Calculated properties

Formula & Space group & System & measured & Functional & Result \\
\hline
C₁₂H₄I₄O₂S₄ & P1̄, triclinic & at p = 4 GPa & - & rVV10 & minimum optical phonon frequency ω_min at the Γ point (imaginary modes negative) 50.12 cm^-1 \\
La2RhPdB2N2 & C2 & - & - & r²SCAN+D3(BJ)-ATM & mean atomic volume 14.1 A^3/atom \\
Mo₆Al₇ & R3̄m, rhombohedral & - & - & hybrid DFT (HSE06) & mean atomic volume 14.7 A^3/atom \\
B1 InP & - & +1.6% uniaxial strain parallel to [110] & unstrained InP (F-43m): volume 25.27 Å³/atom (diffraction) & GFN1-xTB (tight binding) & mean atomic volume 20.2 A^3/atom \\